Calculated properties

[PBE0@PBE] ordered Mg₀.₅Zn₀.₅S₀.₅Se₀.₅ (space group P3m1), neutral Se vacancy defect (Vac_Se) (site 4 of 4), 48-atom cell: calculated max. energy gap near E_F = 2.991 eV, calculated HOMO-LUMO gap = 2.991 eV
[PET-OMAD-S+D3(BJ) (machine-learned potential)] MgZn2Si3N6 (space group Cm): V/N = 10 Å^3/atom
[PET-OMAD-S (machine-learned potential)] BaTaO₃ (space group Pm-3m), Lu on the Ba site (Lu_Ba), 1 in 8: energy of substitution = 2.8 eV
[LDA] β-Nb₂N (space group P-31m): density of states N(E) averaged over approximately E_F ± 0.2 eV = 0.385 states/eV per atom
[LDA (VWN)] Zr₂TiNb₃ (space group P-6m2): density of states N(E) averaged over approximately E_F ± 0.4 eV = 1.374 states/eV per atom
[PET-MAD-S 1.6 (machine-learned potential)] ordered In₀.₂₅Ga₀.₇₅As₀.₅Sb₀.₅ (space group P3m1): V/N = 27 Å^3/atom
[LDA] CaAg₂P₂ (space group I4/mmm), (1 0 0) surface, 8.4 Å film (remark: doubtful): density of states N(E) averaged over approximately E_F ± 0.2 eV = 0.273 states/eV per atom
[PBEsol] Cs₂TeI₆ (space group Fm-3m), Hf on the Te site (Hf_Te), 1 in 4: energy of substitution = -3.8 eV
[HSE06@PBE] tetragonal HfO₂, (1 0 0) surface, 3.6 Å film: calculated minimum direct energy gap = 5.663 eV [measured: bulk HfO2 (monoclinic, P21/c): smallest direct gap 5.61 eV (powder, 300 K, diffuse reflectance)]
[LDA] 3R-TaS2 (space group R3m), sheet, 1 layer: work function φ = 6.2 eV [measured: TaS2 (P63/mmc): work function 5.6 eV]
[revPBE] wurtzite AlAs, (10-10) surface, 7.0 Å film: valence band maximum below the vacuum level = 5.2 eV [measured: AlAs (F-43m): ionisation energy 6 eV]
[PBE] CoPd (space group R-3m), (11-20) surface, 8.0 Å film: ⟨d_NN⟩ = 2.511 angstrom, slab thickness d between the centres of the outermost atoms = 6.862 angstrom, shortest nearest-neighbor distance = 2.386 angstrom
[PBEsol] CuAu-ordered InGaSb2 (space group P-4m2): V/N = 31 Å^3/atom
[LDA] Li₂AgAl (space group F-43m), neutral Ag-on-Al antisite defect (Ag_Al), 32-atom cell, from the pure elements (remark: doubtful: it includes the strain energy of another functional's geometry): formation energy E_f = 0.4 eV
[LDA] RbCuBr₃ (space group Pbcn) (remark: not the ground state; doubtful: it includes the strain energy of another functional's geometry): heat of formation = -1.2 eV per atom
[r2SCAN] low quartz (SiO₂), (0001) surface, 10.9 Å film: valence band maximum below the vacuum level = 8.7 eV [measured: SiO2 (amorphous): ionisation energy 9.4 eV]
[PBEsol] ordered CdSe₀.₂₅Te₀.₇₅ (space group Pmm2), Cl on the Se site (Cl_Se), 1 in 4: energy of substitution = 0.5 eV
[Stillinger-Weber (force field)] Hg2SSe (space group P3m1): V/N = 27 Å^3/atom
[PBEsol] Mn₂AuAl (space group Pmmm), (1 1 0) surface, 4.5 Å film: calculated band gap = 0.0 eV
[r2SCAN] Ta₂NbN₃ (space group P3), neutral Nb vacancy defect (Vac_Nb) (3-fold site), 36-atom cell, from the pure elements: formation energy E_f = 4.9 eV
[PBE] NbSe₂ (space group P6₃/mmc), 2D sheet, 3 layers: density of states N(E) averaged over approximately E_F ± 0.2 eV = 0.855 states/eV per atom
[PBE+D4] InAl₂AsSb₂ (space group Cm), (0 1 0) surface, 4.4 Å film (remark: doubtful: it includes the strain energy of another functional's geometry): specific surface energy = 0.6 J m-2
[r2SCAN] Ti₅C₂N₃ (space group C2/m), O on the C site (O_C), 1 in 6: lattice parameter a = 10.01 angstrom, lattice parameter b = 3.016 angstrom, c-axis length = 7.392 angstrom, avg. dopant–NN distance (6 neighbors) = 2.204 angstrom, volume change per atom = -0.204 %
[PBEsol] theta-Al₂O₃, (1 0 0) surface, 17.4 Å film (remark: doubtful: it includes the strain energy of another functional's geometry): specific surface energy = 0.8 J m-2 [measured: Al2O3 (phase not stated): mean surface energy 0.905 J/m² (face)]